Computed values

formula & space group & case & theory & max. atomic spin moment m_s [μ_B] & measured \\
\hline
europium(II) tetraborate & Pmn21 & - & PBE+U & 6.740 & - \\
chromium(III) telluride & R-3 & ε_[0001] = +3.6%, uniaxial & HSE06 & 3.197 & Cr2Te3 (P-31c): ordered moment = 2.78 μB (for Cr, the largest of three Cr sites, by neutron scattering, on a single crystal) \\
brunogeierite (GeFe2O4) & - & at 12 GPa & HSE06 & 3.455 & GeFe2O4 (Fd-3m): ordered moment = 3 μB (for Fe, give or take 0.1, in a non-coplanar order with six propagation vectors, by neutron diffraction, on a single crystal) \\
CrFe3O6 & R3 & - & PBEsol & 3.629 & - \\